When SrGa4Al2 (Immm, no. 71) is calculated with r2SCAN meta-GGA, the volume is 20.8 Å³/atom.
We ran r2SCAN+rVV10 on ordered Rb1.5K0.5AuSb (Pm, no. 6) and found that its volume is 35.7 Å³/atom.
When NbNiSi2 (P4/nmm, no. 129) is calculated with r2SCAN meta-GGA, the volume is 13.7 Å³/atom.
When Cs2CePd3F12 (R-3m, no. 166) is calculated with r2SCAN meta-GGA, the volume is 18.6 Å³/atom.
When Cu4Al3 (R-3, no. 148) is calculated with r2SCAN meta-GGA, the volume is 12.6 Å³/atom.
We ran r2SCAN meta-GGA on ZrHg (P4/mmm, no. 123) and found that its volume is 21.4 Å³/atom. Experimentally, it has a volume of 20.65 Å³/atom (diffraction).
We ran r2SCAN+rVV10 on La2Ni2Te (P-6m2, no. 187) and found that its volume is 24.9 Å³/atom.
We ran r2SCAN+rVV10 on C4H10I3NZr (P-1, no. 2) and found that its volume is 14.6 Å³/atom. In experiments on it, the volume is 15.13 Å³/atom (223 K, diffraction).
We ran r2SCAN+U on Ti2VO2(PO4)2 (P2_1/c, no. 14) and found that its volume is 11.7 Å³/atom.
We ran r2SCAN+U+rVV10 on TlCu2TcCl8 (P-1, no. 2) and found that its volume is 24.4 Å³/atom.
We ran r2SCAN meta-GGA on Ba2PdCu3 (Fmmm, no. 69) and found that its volume is 24.8 Å³/atom.
We ran r2SCAN meta-GGA on LaPdCuSn2 (P4/nmm, no. 129) and found that its volume is 22.1 Å³/atom.
We ran r2SCAN+rVV10 on Sn2SF2 (C2/m) and found that its volume is 20.1 Å³/atom.
We ran r2SCAN+U on BaInVF6 (P3m1) and found that its volume is 15.1 Å³/atom.
When C15H12Au2Cl6N4 (P-1, no. 2) is calculated with r2SCAN+rVV10, the volume is 13.0 Å³/atom.
When Ca2Pt2Ag (C2/c, no. 15) is calculated with r2SCAN meta-GGA, the volume is 21.5 Å³/atom.
We ran r2SCAN meta-GGA on Rh (R-3m) and found that its volume is 13.8 Å³/atom. Experimentally, Rh (Fm-3m) has a volume of 13.75 Å³/atom (diffraction).
We ran r2SCAN+rVV10 on Cs2KPuCl6 (P2_1/c, no. 14) and found that its volume is 34.8 Å³/atom.
When Hf2V3Cr (R-3m) is calculated with r2SCAN meta-GGA, the volume is 16.4 Å³/atom.
We ran r2SCAN meta-GGA on Mg2Ir5ZnP2 (P4/mbm, no. 127) and found that its volume is 14.5 Å³/atom.
We ran r2SCAN+rVV10 on Sr2AuAs (R-3m, no. 166) and found that its volume is 31.6 Å³/atom.
We ran r2SCAN meta-GGA on Mg2Ag3Au2 (C2/m, no. 12) and found that its volume is 17.4 Å³/atom.
When K2CaThTe4 (P2/m) is calculated with r2SCAN+rVV10, the volume is 36.8 Å³/atom.
When Hf3Co2Ni (Cmmm, no. 65) is calculated with r2SCAN meta-GGA, the volume is 15.9 Å³/atom.